Simulation summary

## CsMgAs in P2_13
hybrid DFT (HSE06) results
calculated band gap: 1.6 eV

## KNaSiF6 in F-43m
DFT-PBE results
volume: 15 Å³ per atom
expt.: KNaSiF6 (Pnma): volume = 13.94 Å³/atom (diffraction)

## K6MnTe4 in P6_3mc
r²SCAN+rVV10 results
volume: 39 Å³ per atom
expt.: volume = 39.30 Å³/atom (diffraction)

## YbI2 in P6_3mc
hybrid DFT (HSE06) results
calculated band gap: 3.0 eV

## GaIrO4 in I4_1md
DFT (r2SCAN) results
density: 8.75 g/cm³
energy above competing phases: -6 meV/atom
cohesive energy: 4.91 eV/atom
states at Fermi level: 0.13 per eV per atom

## Y2GeI2 in R-3m
DFT-PBE results
net magnetic moment: 0.0 μB per atom

## BaInSiF in P4/nmm
hybrid DFT (HSE06) results
formation energy: -1.6 eV per atom

## Cs2AgCl4 in Cmmm
hybrid DFT (HSE06) results
calculated band gap: 0.6 eV

## LiInS2 in Pm
DFT (r2SCAN) results
density: 3.39 g/cm³
energy above competing phases: 28 meV/atom
cohesive energy: 3.58 eV/atom
expt.: LiInS2 (Pna21): density = 3.44 g/cm³ (single crystal, annealed, rose-coloured)

## Na2AuF5 in Immm
DFT (r2SCAN) results
formation energy: -2.1 eV per atom

## NaCuNi2O6 in C2/m
DFT (r2SCAN) results
calculated band gap: 0.9 eV

## YSbSi2Se6 in R3
rev-vdW-DF2 results
formation energy: -0.7 eV per atom

## BaCa2Br6 in P-31m
DFT (r2SCAN) results
electronic permittivity by r2SCAN: 2.93

## Li2RaSnS4 in I-42m
TASK results
calculated excess of the least direct gap over the band gap in TASK: 0.00 eV

## Sr2CrRuO6 in P4/mmm
DFT (r2SCAN) results
volume: 12 Å³ per atom

## Ni6Fe3Si3O16 in R3m
DFT (r2SCAN) results
remark: the magnetic order is undecided
net magnetic moment: 0.6 μB per atom

## LiIr3 in P6_3/mmc
DFT (r2SCAN) results
bulk modulus: 254 GPa

## Cs3As2Cl9 in R3m
r²SCAN+rVV10 results
density: 3.51 g/cm³
energy above competing phases: 10 meV/atom
cohesive energy: 3.04 eV/atom

## CaPbSiO5 in P-1
DFT (r2SCAN) results
shear modulus: 53 GPa
Young's modulus: 136 GPa

## Ti3NiGa2 in P-6m2
DFT (r2SCAN) results
volume: 15 Å³ per atom

## LiClO4 in I41/amd
DFT (r2SCAN) results
net magnetic moment: 0.0 μB per atom

## Ba2MnTeO6 in Fm-3m
r²SCAN+U results
density: 6.59 g/cm³
energy above competing phases: -51 meV/atom

## MnP2O5F2 in C2
PBEsol+U+V results
d share of the valence-band top by PBEsol+U+V: 9 %
mean U by linear response: 7.90 eV
mean V to the ligands by linear response: 1.97 eV

## Fe2B in Pnnm
DFT-PBE results
density: 6.76 g/cm³
energy above competing phases: 262 meV/atom
cohesive energy: 5.41 eV/atom
states at Fermi level: 0.63 per eV per atom
expt.: Fe2B (I4/mcm): density = 7.43 g/cm³